Simulation summary

| Compound | Space group | Case | Method | Remark | top zone-centre optical mode [cm-1] | experimental value |
|---|---|---|---|---|---|---|
| Cd2AsI | R3m, No. 160 | - | optB88-vdW | without LO-TO splitting | 210 | - |
| BSb | - | freestanding sheet | DFT (PBEsol) | without LO-TO splitting | 718 | - |
| SnPbP2 | R3m, No. 160 | - | PET-OMAD-S+D3(BJ) (machine-learned potential) | without LO-TO splitting | 375 | - |
| Co2PBr | P-6m2, No. 187 | (0001) in-plane biaxial strain of -1% | DFT (PBE) | without LO-TO splitting | 412 | - |
| rock-salt LaAs | - | - | DFT (r2SCAN) | without LO-TO splitting | 121 | - |
| AlIr2Ti | P4/mmm, No. 123 | - | MACE-MPA-0 (machine-learned potential) | without LO-TO splitting | 293 | - |
| t-Se | - | -0.75% strain applied along the [11-20] axis | r²SCAN+rVV10 | doubtful: it relaxed to a cell whose proportions differ from the given one's by over 8%; without LO-TO splitting | 230 | unstrained Se (trigonal, P3121): highest zone-centre phonon 237 cm⁻¹ (A1 mode, Raman scattering) |
| Ga3P2As | P3m1, No. 156 | - | DFT (LDA) | without LO-TO splitting | 376 | - |
| Al2NiNb | I-4m2, No. 119 | - | MACE-MPA-0 (machine-learned potential) | without LO-TO splitting | 354 | - |
| TiSi3C4 | R3m, No. 160 | - | GFN1-xTB (tight binding) | without LO-TO splitting | 791 | - |
| rock-salt VC | Fm-3m, No. 225 | - | AM05 | without LO-TO splitting | 576 | - |
| AuInSb2 | P3m1, No. 156 | lattice fixed to that of InGaSb2 | PET-OMat-S (machine-learned potential) | without LO-TO splitting | 146 | - |
| InCuNF | P3m1, No. 156 | - | BLYP | without LO-TO splitting | 504 | - |
| SiGeO4 | P21/c, No. 14 | - | DFT (PBE) | without LO-TO splitting | 845 | - |
| Sc2BiLaO6 | P-3m1, No. 164 | - | SevenNet-0 (machine-learned potential) | without LO-TO splitting | 680 | - |
| SrGa2As2 | P21/c | - | PET-OMat-S (machine-learned potential) | without LO-TO splitting | 252 | - |
| LaNbO4 | I41/a | +1% biaxial strain in the (001) plane | DFT (PBE) | without LO-TO splitting | 777 | LaNbO4 (C2/c): highest zone-centre phonon 803 cm⁻¹ (at room temperature, by Raman spectroscopy, on a polycrystal) |
| AlInNSb | P3m1, No. 156 | -1% strain applied along the [0001] axis | PET-OMat-S (machine-learned potential) | without LO-TO splitting | 649 | - |
| Ga5NP3As | Imm2, No. 44 | - | PET-OMat-S (machine-learned potential) | without LO-TO splitting | 449 | - |
| PtCo2Fe | Fm-3m, No. 225 | - | DFT (PBE) | without LO-TO splitting | 193 | - |
| SnCdO3 | R32, No. 155 | (0001) in-plane biaxial strain of -3% | DFT (PBEsol) | without LO-TO splitting | 643 | - |
| wurtzite AlN | - | (0001) in-plane biaxial strain of +2.4% | DFT (r2SCAN) | without LO-TO splitting | 722 | AlN (F-43m): highest zone-centre phonon 646 cm⁻¹ (film, infrared spectroscopic ellipsometry) |
| AlCuAg | P3m1, No. 156 | - | PET-OMat-S (machine-learned potential) | without LO-TO splitting | 309 | - |
| Mg6AuCu | P4/mmm | - | PET-OMat-S (machine-learned potential) | without LO-TO splitting | 298 | - |